Simulation summary

| compound | space group | system | theory | remark | result | observed |
|---|---|---|---|---|---|---|
| MnRhCoGe | F-43m | +2% uniaxial strain along [111] | r2SCAN | - | magnetic moment 1.26 μB per atom | MnRhCoGe (LiMgPdSn-type (Y-type) cubic Heusler, F-43m): saturation moment per atom = 1.225 μB (5 K, vibrating sample magnetometry up to 50 kOe) |
| Fe6InGa3Al2 | Cm | - | PBEsol | - | formation energy -0.07 eV per atom | - |
| Hf3Al | Pm-3n | - | AM05 | - | formation energy -0.16 eV per atom | - |
| W2CoAg | Pmm2 | pressurized to 4 GPa | r2SCAN | - | density of states within about 0.2 eV of the Fermi level 0.759 states/eV per atom; mean Fermi velocity 3.437 10⁵ m/s | - |
| Ni5Au2Sb | I4/mmm | - | MACE-MPA-0 (machine-learned potential) | - | volume 13.8 Å³ per atom | - |
| Co2In | P6_3/mmc | - | PBEsol | - | lowest optical phonon at the zone centre (negative if imaginary) -103.8 cm⁻¹ | - |
| Bi3O4I | P4/mmm | - | vdW-DF3-opt2 | - | volume 19.2 Å³ per atom | - |
| W3Au | Pm-3n | - | EAM (force field) | - | volume 17.1 Å³ per atom | - |
| YAgSeTe | R-3m | on the lattice of LaAgSeTe | PBEsol | - | computed band gap 1.44 eV | - |
| WCo12 | Im-3 | - | SevenNet-l3i5 (machine-learned potential) | - | shear modulus (Hill average) 30.71 GPa; Young's modulus (Hill average) 87.80 GPa; elastic constant C11 299.6 GPa; elastic constant C12 160.6 GPa; elastic constant C44 16.49 GPa; Poisson's ratio (Hill average) 0.429 | - |
| Sc4ZrCd5 | P4/mmm | - | HSE12s | - | volume 22.1 Å³ per atom | - |
| RhMn3Ag2 | Pm | - | HSE06 | - | computed band gap 0.00 eV | - |
| CaClI | C2/m | - | rev-vdW-DF2 | doubtful | electron effective mass 0.81 electron masses | - |
| Fr2KGaCl6 | Fm-3m | - | PBEsol | without LO-TO splitting | highest zone-center phonon 290 cm⁻¹ | - |
| Cu2Ir | Cmcm | - | N12 | - | density of states within about 0.2 eV of the Fermi level 0.814 states/eV per atom | - |
| BeZrIrAl | P-43m | - | r2SCAN | - | formation energy -0.57 eV per atom | - |
| Fe6InGaB | P-6 | FM spin arrangement | HISS | - | magnetic moment 1.80 μB per atom | - |
| antiperovskite Ba3SnO | - | - | rSCAN | - | volume 32.6 Å³ per atom | volume = 32.34 Å³/atom (diffraction) |
| antifluorite lithium sulphide | - | - | GW (G₀W₀@PBE) | - | computed smallest direct gap 6.132 eV | - |
| Li2TlICl2 | I-42m | - | r2SCAN | - | hole mass (harmonic mean over directions) 1.191 m_e | - |
| C9H8ClNO3 | P-1 | pressurized to 6 GPa | mBJ | doubtful | hole mass (harmonic mean over directions) 5.629 m_e | - |
| C5H3Cl2HgI2As | C2/c | - | HSE06+D3(BJ) | - | computed band gap 2.91 eV | - |
| HfNi4Hg | F-43m | - | r2SCAN | - | volume 13.2 Å³ per atom | - |
| Ag2AsOF5 | Imm2 | under biaxial strain of -1% in the (001) plane | r2SCAN | - | median energy of the optical transitions 10.65 eV; energy relative to the unstrained cell 1.094 meV/atom; mean in-plane stress, positive in tension -0.771 GPa | - |
| CuS2C2O6F6 | P-1 | -0.5% uniaxial strain along [010] | HLE16 | - | largest spin moment on one atom 0.565 μB | - |
| V3Ru2 | P4/mmm | - | PBEsol | - | density of states within about 0.2 eV of the Fermi level 1.121 states/eV per atom | - |
| BaMgAu | P-62m | - | SevenNet-0 (machine-learned potential) | doubtful: it relaxed to a cell whose proportions differ from the given one's by over 8% | lowest optical phonon at the zone centre (negative if imaginary) 29.75 cm⁻¹ | - |
| LaClAt2 | R3m | biaxially strained by +3% in the (0001) plane, cell otherwise fixed | HSE06+D3 | - | electron effective mass 0.83 electron masses | - |
| Pb8SiC7 | P3m1 | pressurized to 2 GPa | rev-vdW-DF2 | - | density of states within about 0.4 eV of the Fermi level 0.351 states/eV per atom | - |
| Si2BGe | C2/m | on the lattice of Si2CGe | PBEsol | - | mean Fermi velocity 8.133 10⁵ m/s | - |
| Ba2PH | P4/nmm | - | r2SCANh | - | computed band gap 1.45 eV | - |
| lutetium monotelluride | P-6m2 | - | r2SCAN | - | density of states within about 0.2 eV of the Fermi level 0.978 states/eV per atom; mean Fermi velocity 3.847 10⁵ m/s | - |